First-principles data

Within hybrid DFT (HSE06), LaY3As4 (space group #65) is found to have a calculated E_g of 0.0 eV. Within hybrid DFT (HSE06), C23H19N3S2 (space group #5) is found to have a calculated E_g of 3.5 eV. Within DFT (r2SCAN), TlAg2CaF8 (space group #10) is found to have a calculated E_g of 0.0 eV. Within hybrid DFT (HSE06), Sr5Nb4O15 (space group #165) is found to have a calculated E_g of 4.4 eV. Experimentally, it has an optical gap of 4.04 eV (at an unstated temperature, from the onset of diffuse reflectance, on a powder). Rb2CoS2 (space group #72) was studied in hybrid DFT (HSE06), where its calculated E_g equals 3.7 eV. Li2MgSbH (space group #123) was studied in hybrid DFT (HSE06), where its calculated E_g equals 0.0 eV. K2Cd3F8 (space group C2/m) was studied in hybrid DFT (HSE06), where its calculated E_g equals 5.8 eV. Within hybrid DFT (HSE06), FePS (space group P21/c) is found to have a calculated E_g of 1.2 eV. Experiment gives it a band gap of 0.25 eV (arsenopyrite type, ceramic, thermal gap, from data above 500 K, resistivity versus temperature).